DFT results

gamma-titanium aluminide (space group P4/mmm) (at 15 GPa) was studied in DFT (LDA) (remark: without LO-TO splitting), where its highest optical phonon frequency at Γ equals 381 cm⁻¹. rhombohedral GaInN2 (space group R-3m) was studied in PET-OMat-S (machine-learned potential), where its formation energy per atom equals 0.16 eV per atom. rutile hafnium oxide was studied in DFT-PBEsol, where its minimum optical phonon frequency ω_min at the Γ point (imaginary modes negative) equals 97.04 cm⁻¹, its κ_l,avg (300 K) equals 23.68 W/(m K), its 300 K lattice thermal conductivity (LTC) transverse to the c axis equals 19.86 W/(m K), its lattice thermal conductivity κ_L along c at 300 K equals 31.30 W/(m K) and its isotropic average of the lattice thermal conductivity tensor at 300 K in the absence of isotopic disorder equals 23.80 W/(m K). Measurements on HfO2 (phase not stated) find a thermal conductivity of 1.14 W/(m K) (298 to 698 K), a thermal conductivity of 1.67 W/(m K) (311 K) and a thermal conductivity of 1.73 W/(m K) (ceramic). Within PET-OMAD-S (machine-learned potential), α-zirconium (space group P63/mmc) is found to have a minimum optical phonon frequency ω_min at the Γ point (imaginary modes negative) of 66.16 cm⁻¹. Within DFT-PBEsol, CsCl-type ScAg (remark: without LO-TO splitting) is found to have a highest optical phonon frequency at Γ of 168 cm⁻¹. Within PET-OMAD-S (machine-learned potential), BaScGeH (space group P-6m2) is found to have an average volume per atom of 22.1 Å³ per atom. Within DFT-PBE, tetragonal TiPtCoAl (space group P4mm) is found to have a density of states within about 0.2 eV of the Fermi energy of 0.887 states/eV per atom and an average Fermi velocity of 2.768 10⁵ m/s. Within PET-OMAD-S (machine-learned potential), CuRhO2 (space group R-3m) is found to have an average volume per atom of 10.0 Å³ per atom. As measured, CuRhO2 (R-3m) has a volume of 11.71 Å³/atom (diffraction). Within DFT-PBE, zinc-blende gallium phosphide (at 0.5 GPa) is found to have a harmonic mean of the directional hole effective masses of 0.215 mₑ. Measurements on GaP (zincblende, F-43m) at ambient pressure find a hole mass of 0.5 m_e (300 K). Within DFT-PBEsol, orthorhombic Al2BP3 (space group Imm2) is found to have a polycrystalline P-wave velocity of 8.565 km/s, a transverse sound velocity v_t of the polycrystalline aggregate of 4.941 km/s and a Θ_D (elastic) of 633.4 K. Within DFT-PBE, rhombohedral RbLuS2 (space group R-3m) is found to have an effective mass of electrons of 0.52 mₑ. diamond-cubic germanium was studied in PW91 (remark: doubtful), where its density of states within about 0.2 eV of the Fermi energy equals 0.016 states/eV per atom. Within DFT (r2SCAN), anatase titanium dioxide (space group I41/amd) is found to have an effective mass of electrons of 0.63 mₑ. Measurements on TiO2 (I41/amd) find an electron mass of 1 m_e (anatase, smallest effective mass, slightly oxygen-deficient). tetragonal AlB2N2P (space group I-4m2) was studied in DFT-PBE, where its calculated E_gap equals 1.00 eV. Within DFT-PBEsol, cubic indium monotelluride (InTe) (space group Fm-3m) (at 3 GPa) is found to have a unit-cell parameter a of 6.051 Å, a D_calc of 7.267 g cm⁻³, an average nearest-neighbor distance of 3.026 Å, a shortest In–neighbor distance in the first coordination shell of 3.026 Å, a d_max from In to its first coordination shell of 3.026 Å and a relative volume change of -5.187 %. In experiments on InTe (Fm-3m) at ambient pressure, a = 6.16 Å (diffraction). In experiments on InTe (I4/mcm) at ambient pressure, the density is 6.29 g/cm³ (298 K). rock-salt scandium nitride was studied in RPBE, where its density of states within about 0.2 eV of the Fermi energy equals 0.020 states/eV per atom. rock-salt sodium fluoride was studied in HSE06@PBE, where its calculated E_g^dir equals 8.512 eV. In experiments on it, the band gap is 11.6 eV (NaCl structure). hexagonal ScMgGe (space group P63mc) (at the lattice parameters of ScAuGe) was studied in optB86b-vdW, where its density of states within about 0.2 eV of the Fermi energy equals 0.606 states/eV per atom. Within WC, B2 MgAg (space group Pm-3m) is found to have a density of states within about 0.2 eV of the Fermi energy of 0.279 states/eV per atom and an average Fermi velocity of 12.87 10⁵ m/s. LaInGe (space group P63/mmc) was studied in PET-OMAD-S (machine-learned potential), where its B_0 equals 59 GPa. NaCl-type potassium hydride was studied in revPBE+D3(BJ), where its average volume per atom equals 22.2 Å³ per atom. Experimentally, it has a volume of 23.15 Å³/atom (diffraction). Within DFT-PBEsol, NaBiSe2 (space group R-3m) is found to have a D_calc of 6.129 g cm⁻³, an average nearest-neighbor distance of 2.958 Å, a unit-cell parameter a of 4.168 Å, a c of 21.06 Å and an average of the 6 shortest interatomic distances from the Na site of 3.021 Å. In experiments on NaBiSe2 (NaCl type, disordered cations, Fm-3m), the density is 6.4 g/cm³ (powder, pycnometer). cubic Ba3SrTe4 (space group Pm-3m) was studied in PET-OMAD-S (machine-learned potential), where its transverse sound velocity v_t of the polycrystalline aggregate equals 1.808 km/s and its Θ_D (elastic) equals 174.5 K. cubic NaAg2 (space group Fd-3m) was studied in DFT-PBEsol, where its ν (Hill average) equals 0.292, its polycrystalline P-wave velocity equals 3.822 km/s, its transverse sound velocity v_t of the polycrystalline aggregate equals 2.071 km/s and its Θ_D (elastic) equals 252.9 K. Measurements on NaAg2 (Fd-3m) find a Debye temperature of 233 K (polycrystal, calorimetric, low-temperature heat capacity). Within DFT-PBEsol, Pd3Rh (space group Pm-3m) is found to have a density of states within about 0.4 eV of the Fermi energy of 1.670 states/eV per atom, an arithmetic mean of the Voigt and Reuss shear moduli of 78.44 GPa, an isotropic Young's modulus in the Voigt–Reuss–Hill (VRH) scheme of 210.9 GPa, a max. Γ phonon freq. (computed cell) of 231.4 cm⁻¹, an enthalpy of mixing ΔH_mix with respect to pure Fm-3m palladium and Fm-3m rhodium of 77.22 meV/atom and a ν (Hill average) of 0.344. ZrNbCN (space group P3m1) was studied in DFT-PBEsol, where its density of states within about 0.2 eV of the Fermi energy equals 0.202 states/eV per atom, its average Fermi velocity equals 4.908 10⁵ m/s, its arithmetic mean of the Voigt and Reuss shear moduli equals 160.2 GPa, its isotropic Young's modulus in the Voigt–Reuss–Hill (VRH) scheme equals 404.5 GPa, its single-crystal elastic constant C11 equals 526.8 GPa and its single-crystal elastic constant C12 equals 166.2 GPa. rhombohedral YOF (space group R-3m) (at 10 GPa) was studied in DFT-PBEsol, where its average volume per atom equals 12.0 Å³ per atom. Experiment gives YOF (R-3m) at ambient pressure a volume of 13.10 Å³/atom (diffraction). Within DFT-PBEsol, half-Heusler TiNiSn (space group F-43m) is found to have an arithmetic mean of the Voigt and Reuss shear moduli of 74.00 GPa, an isotropic Young's modulus in the Voigt–Reuss–Hill (VRH) scheme of 188.3 GPa, a single-crystal elastic constant C11 of 243.6 GPa, a single-crystal elastic constant C12 of 84.98 GPa, a single-crystal elastic constant C44 of 70.66 GPa and a max. Γ phonon freq. (computed cell) of 265.6 cm⁻¹. When it is measured, the shear modulus is 67.5 GPa (half-Heusler, isotropic polycrystal, printed as c44, RUS) and the Young's modulus is 171.6 GPa (half-Heusler, polycrystal, hot-pressed, RUS). WC-type molybdenum phosphide was studied in DFT-PBEsol, where its Θ_D (elastic) equals 603.9 K. As measured, it has a Debye temperature of 573 K (hexagonal WC-type, single crystal, calorimetric, specific heat). Within r2SCAN+rVV10, tetragonal TiMo5Pt2 (space group P-4m2) (remark: doubtful: it includes the strain energy of another functional's geometry) is found to have a formation energy per atom of -0.25 eV per atom. Within non-SCC DFTB (tight binding), c-boron nitride (at 10 GPa) is found to have an average volume per atom of 6.1 Å³ per atom. When BN (F-43m) at ambient pressure is measured, the volume is 5.91 Å³/atom (diffraction). tetragonal ZrWN (space group P4/nmm) was studied in PET-MAD-S 1.6 (machine-learned potential), where its minimum optical phonon frequency ω_min at the Γ point (imaginary modes negative) equals 58.92 cm⁻¹.